Calculated properties

monoclinic PtTaSe$_{4}$ (#12) was studied in r2SCAN+rVV10, where its cell volume per atom equals 23 Å³ per atom.

Within PET-OMat-S (machine-learned potential), Pb4Zn3Te7 (R3m) is found to have a formation energy of -0.3 eV atom⁻¹.

Within SCAN+rVV10, trigonal AuIn$_{2}$SnBi (#156) (+3% biaxial strain in the (0001) plane, other dimensions held) is found to have a computed bandgap of 0.0 eV.

tetragonal CuPN$_{2}$ (#122) was studied in PBEsol, where its photon energy at which the absorption coefficient reaches 10 μm⁻¹ equals 3.074 eV, its R(589 nm) equals 23.20 %, its refractive index n (λ = 589 nm) equals 2.859, its Im(ñ) at 589 nm equals 0.011, its refractive index n (λ = 193 nm) equals 2.265 and its Im(ñ) at 193 nm equals 0.879.

Within LAK, hcp Ru (P63/mmc) (+1.5% uniaxial strain along [11-20]) is found to have a cell volume per atom of 14 Å³ per atom. In the lab, unstrained Ru (P63/mmc) shows a volume of 13.55 Å³/atom (diffraction).

trigonal InGaAlP$_{3}$ (#156) was studied in GFN1-xTB (tight binding), where its Hill-averaged shear modulus G$_{H}$ equals 32.76 GPa, its VRH-averaged elastic modulus E equals 85.21 GPa, its C$_{11}$ equals 118.3 GPa, its C$_{12}$ equals 49.89 GPa, its C$_{13}$ equals 42.17 GPa and its C$_{33}$ equals 136.8 GPa.

Within PET-OMat-S (machine-learned potential), tetragonal TaRh$_{2}$Al$_{5}$ (#139) (remark: without LO-TO splitting) is found to have a highest Γ-point phonon frequency of 351 cm^-1.

Within PET-MAD-S 1.6 (machine-learned potential), monoclinic ZnScAlSe$_{2}$Te$_{2}$ (#5) is found to have a formation energy of -1.0 eV atom⁻¹.

rhombohedral Hf$_{2}$Mn$_{3}$Fe (#166) was studied in SevenNet-l3i5 (machine-learned potential), where its cell volume per atom equals 14 Å³ per atom.

Ni4Sn3In (Cm) was studied in PBEsol, where its mean density of states in a window of roughly ±0.2 eV centred on E$_{F}$ equals 0.492 states/eV per atom.

Within OFR2, monoclinic Au$_{2}$Ni$_{2}$In$_{2}$BiSb (#6) (remark: doubtful: it includes the strain energy of another functional's geometry) is found to have a formation energy of -0.1 eV atom⁻¹.

rhombohedral FeBi$_{2}$PbO$_{6}$ (#146) (R3 order with 100% unlike pairs) was studied in optPBE-vdW, where its magnetic moment equals 0.4 μ_B/atom.